DFT-HSE06 run on CsSnBi (P63mc) (remark: doubtful: it includes the strain energy of another functional's geometry) finished: energy of formation = -0.31 eV per atom
r²SCAN+D3(BJ) run on Nb3Te5Se (Cm) finished: energy of formation = -0.59 eV per atom
r²SCAN+SOC run on Zr2Nb2BiSb (Cmcm) finished: energy of formation = -0.43 eV per atom
TM run on Ca2MgIn6 (P-3m1) (remark: doubtful: it includes the strain energy of another functional's geometry) finished: energy of formation = -0.29 eV per atom
DFT (LDA) run on LaY3AgAu (I4/mmm) (remark: doubtful: it includes the strain energy of another functional's geometry) finished: energy of formation = -0.40 eV per atom
MS1 run on Sc2Si3 (Fdd2) (remark: doubtful: it includes the strain energy of another functional's geometry) finished: energy of formation = -0.47 eV per atom
DFT-PBEsol run on Hf2Ti3CN4 (I4mm) finished: energy of formation = -1.70 eV per atom
DFT-HSE06 run on Cs2K4I5Br (Amm2) finished: energy of formation = -1.72 eV per atom
r²SCAN+rVV10 run on Ge2SSe (Pmn21) finished: energy of formation = -0.26 eV per atom
DFT-r2SCAN run on Zr4Au4AlGa3 (P-43m) finished: energy of formation = -0.66 eV per atom
DFT-PBEsol run on Pd2In (Pnma) finished: energy of formation = -0.53 eV per atom [experiment: formation enthalpy -181.2 kJ/mol (powder, 320 K, liquid-tin solution calorimetry)]
DFT-PBEsol run on Ni2AuSn (I4/mmm) finished: energy of formation = -0.14 eV per atom
MS0 run on Ca4Au5In (P4/mmm) (remark: doubtful: it includes the strain energy of another functional's geometry) finished: energy of formation = -0.69 eV per atom
DFT-r2SCAN run on Ta3In2Se6 (R32) (remark: doubtful: it includes the strain energy of another functional's geometry) finished: energy of formation = -0.78 eV per atom
optPBE-vdW run on MgCdHg3O5 (Cm) finished: energy of formation = -0.94 eV per atom
DFT-r2SCAN run on HgZn3SeTe3 (R3m) finished: energy of formation = -0.49 eV per atom